Within PBE+U, Gd$_6$Ir$_7$Al$_{16}$ [Fm$\bar{3}$m, #225] is found to have a mean atomic volume of 17.6 Å3/atom.
Within GFN1-xTB (tight binding), SnSi3C2Ge2 [Pmm2] (+0.8% biaxial strain in the (001) plane) is found to have a mean atomic volume of 17.1 Å3/atom.
ordered Cd$_{0.6}$Hg$_{0.4}$Se [I$\bar{4}$m2, #119] (-3.6% (110) biaxial strain) was studied in PET-OMat-S (machine-learned potential), where its mean atomic volume equals 29.5 Å3/atom.
rhombohedral LaGaO$_3$ was studied in PBE+D3, where its mean atomic volume equals 12.1 Å3/atom. As measured, it has a volume of 11.91 Å³/atom (diffraction).
Within PBEsol, MgHgSnGeO6 [R3] is found to have a mean atomic volume of 11.4 Å3/atom.
Within PBEsol, RuCu [P$\bar{6}$m2, #187] is found to have a mean atomic volume of 12.7 Å3/atom.
PbZnSe$_2$ [R3m, #160] was studied in rev-vdW-DF2, where its mean atomic volume equals 27.4 Å3/atom.
SbNbO4 [Cmmm] (at 4 GPa) was studied in PET-OMat-S (machine-learned potential), where its mean atomic volume equals 13.5 Å3/atom. Measurements on SbNbO4 (Pna21) at ambient pressure find a volume of 13.47 Å³/atom (diffraction).